First-principles data

DFT (r2SCAN) run on CoPd2S4 (space group Imma) (remark: metallic, and in good metals electrons carry most of the heat) finished: B/G = 3.50, longitudinal acoustic velocity = 5.40 km/s, shear wave velocity = 2.46 km/s, average speed of sound = 2.77 km/s, characteristic Debye temperature Θ = 322 K, minimum phonon thermal conductivity = 0.88 W/(m·K)
r2SCAN+rVV10 run on As1 Ba4 Br2 Rh1 (space group P2/m) finished: hole eff. mass (b direction) = 1.3 mₑ, effective hole mass along a direction 19° from the a axis = 4.8 mₑ, hole effective mass at 19° from the normal to the ab plane = 9.1 mₑ
DFT (r2SCAN) run on YMg4Ag (space group P-62m) finished: optical reflectivity R at 450 nm = 60 %, optical reflectivity R at 550 nm = 66 %, optical reflectivity R at 633 nm = 66 %, optical reflectivity R at 650 nm = 66 %
DFT (r2SCAN) run on Ca2 Mg1 Rh2 (space group Immm) finished: calculated energy gap = 0.00 eV
DFT (r2SCAN) run on Ag1 Al2 Zn6 (space group C2/m) finished: absorption cross section per unit volume of a small sphere in water from 400 to 700 nm = 8.4 μm²/μm³, absorption cross section per unit volume of a small sphere in water from 700 to 1350 nm = 4.3 μm²/μm³
DFT (r2SCAN) run on CaYSn6 (space group P4/mmm) finished: G = 23.2 GPa, Young's modulus E = 61.2 GPa, ν = 0.32, density ρ = 6.66 g/cc, bulk modulus −V(∂P/∂V) = 55.8 GPa, elastic anisotropy (universal index) = 0.55
DFT (r2SCAN) run on Co2 Ni4 Zn1 (space group C2/m) finished: relative change in magnetic moment per unit volumetric strain, (dM/M)/(dV/V) = 0.67, bulk modulus −V(∂P/∂V) = 200 GPa
r2SCAN+rVV10 run on iodosyl trifluoride (IOF3) (space group P212121) finished: stiffness coefficient c44 = 26.1 GPa, stiffness coefficient c55 = 12.9 GPa, stiffness coefficient c66 = 18.4 GPa
DFT (r2SCAN) run on Ge1 O6 Sr1 Te1 (space group P312) finished: V/N = 13.5 Å^3/atom; vs lab value: volume = 13.34 Å³/atom (diffraction)
DFT (r2SCAN) run on LaScCu2As4 (space group P4mm) finished: ⟨V_Bader⟩(La) = 21.1 Å3, ⟨V_Bader⟩(Sc) = 11.4 Å3, ⟨V_Bader⟩(Cu) = 12.9 Å3, ⟨V_Bader⟩(As) = 23.1 Å3
DFT (r2SCAN) run on NiPt6Zn5 (space group Immm) finished: V/N = 14.0 Å^3/atom
DFT (r2SCAN) run on Fe5 Ni4 (space group I4/mmm) finished: net magnetization = 1.94 T, P(E_F) = -67 %
r2SCAN+rVV10 run on Br1 In1 O3 Sr2 (space group P4/nmm) finished: enthalpy of formation = -2.54 eV atom⁻¹
DFT (r2SCAN) run on Mn1 Pd4 Pt1 (space group P2/m) finished: bulk elastic modulus = 182 GPa
DFT (r2SCAN) run on Ca1 P2 Pt2 Y1 (space group P-3m1) finished: G = 48.4 GPa, Young's modulus E = 127 GPa, ν = 0.32, density ρ = 8.26 g/cc, bulk modulus −V(∂P/∂V) = 106 GPa, elastic anisotropy (universal index) = 0.52
r2SCAN+rVV10 shifted to the HSE06 gap run on AlCl3·6H2O (space group R-3c) finished: direct optical absorption onset E_onset at 1 μm⁻¹ = 6.88 eV, calculated absorption threshold measured from the band-gap energy = 0.22 eV, direct optical absorption onset E_onset at 10 μm⁻¹ = 7.81 eV, coefficient of direct absorption for 589 nm light = 0.00 per μm, ideal solar conversion efficiency of a 0.5 micron thick PV cell without phonon-assisted absorption = 0.0 %
DFT (r2SCAN) run on Fe3 Pd3 Pt2 (space group Cmmm) finished: net spin moment = 1.48 μB per atom
DFT (r2SCAN) run on double perovskite Ba2YbTaO6 finished: 5d orbital population per Ta atom (occupied states) = 2.4, centroid of the occupied Ta 5d PDOS (E_VBM = 0) = -3.82 eV, 2p orbital population per O atom (occupied states) = 5.1, centroid of the occupied O 2p PDOS (E_VBM = 0) = -2.36 eV
r2SCAN+rVV10 run on Eu1 K1 Se4 V1 (space group P21/m) finished: absolute value of the nuclear quadrupole coupling constant of europium = 160 MHz, highest pure quadrupole resonance frequency of europium = 44.4 MHz, electric field gradient V_zz at V = -1.99 ×10²¹ V/m², vanadium electric field gradient (EFG) asymmetry parameter = 0.85, absolute value of the nuclear quadrupole coupling constant of vanadium = 2.50 MHz, highest pure quadrupole resonance frequency of vanadium = 0.494 MHz
DFT (r2SCAN) run on Al1 Pd5 Si1 (space group P4/mmm) finished: optical reflectivity R at 450 nm = 61 %, optical reflectivity R at 550 nm = 64 %, optical reflectivity R at 633 nm = 62 %, optical reflectivity R at 650 nm = 61 %
DFT (r2SCAN) run on In1 Ti4 Zn3 (space group P4/mmm) finished: DOS at E_F = 0.35 per eV per atom
DFT (r2SCAN) run on Y5Mg (space group P4/mmm) finished: enthalpy of formation = 0.00 eV atom⁻¹
r2SCAN+rVV10 run on K3FeS3 (space group P21/c) finished: G = 10.8 GPa, Young's modulus E = 28.0 GPa, ν = 0.30, density ρ = 2.39 g/cc, bulk modulus −V(∂P/∂V) = 22.5 GPa, elastic anisotropy (universal index) = 0.43
hybrid DFT (HSE06) run on Mg1 O12 Te3 W1 (space group P2) finished: calculated E_g (direct) = 2.80 eV, bandgap calculated with spin–orbit coupling (SOC) = 2.42 eV, calculated E_g^dir (with SOC) = 2.76 eV
r2SCAN+rVV10 run on Ba1 Ca1 La2 Te4 (space group P2/m) finished: wavelength of the dip in R(λ) = 630 nm, reflectivity at the dip = 11 %
r2SCAN+U run on O6 Sr2 Ti1 W1 (space group P-1) finished: formation energy relative to the convex hull = 45 meV atom⁻¹, density ρ = 6.73 g/cc
hybrid DFT (HSE06) run on Ag2 S5 Te2 (space group Ima2) finished: calculated energy gap = 1.04 eV
DFT (r2SCAN) run on Ir1 La1 Sb1 (space group P-62m) finished: 5d orbital population per La atom (occupied states) = 2.2, occupied La 5d band centre relative to E_F = -3.14 eV, 4f orbital population per La atom (occupied states) = 0.2, occupied La 4f band centre relative to E_F = -2.23 eV, 5d orbital population per Ir atom (occupied states) = 8.1, occupied Ir 5d band centre relative to E_F = -2.79 eV
DFT (r2SCAN) run on Ag1 Mn1 P1 Sr1 (space group P4/nmm) (remark: metallic, and in good metals electrons carry most of the heat) finished: B/G = 2.09, longitudinal acoustic velocity = 3.94 km/s, shear wave velocity = 2.13 km/s, average speed of sound = 2.37 km/s, characteristic Debye temperature Θ = 252 K, minimum phonon thermal conductivity = 0.58 W/(m·K)
DFT (r2SCAN) run on Bi2 Pd5 Sr1 (space group Immm) finished: Sr 4d contribution to N(E_F) in states per eV per Sr atom = 0.35, Pd 4d contribution to N(E_F) in states per eV per Pd atom = 0.31, Bi 6s contribution to N(E_F) in states per eV per Bi atom = 0.069, Bi 6p contribution to N(E_F) in states per eV per Bi atom = 0.58
DFT (r2SCAN) run on cobalt(III) sulfide (Co2S3) (space group Pbcn) finished: formation energy relative to the convex hull = 46 meV atom⁻¹, energy of cohesion = 4.13 eV atom⁻¹, density ρ = 5.26 g/cc; vs lab value: Co2S3 (phase not stated): density = 4.8 g/cm³
r2SCAN+rVV10 run on Br1 Cl1 In1 K1 (space group P4mm) finished: electric field gradient V_zz at Cl = 3.53 ×10²¹ V/m², chlorine electric field gradient (EFG) asymmetry parameter = 0.00, absolute value of the nuclear quadrupole coupling constant of chlorine = 6.98 MHz, highest pure quadrupole resonance frequency of chlorine = 3.49 MHz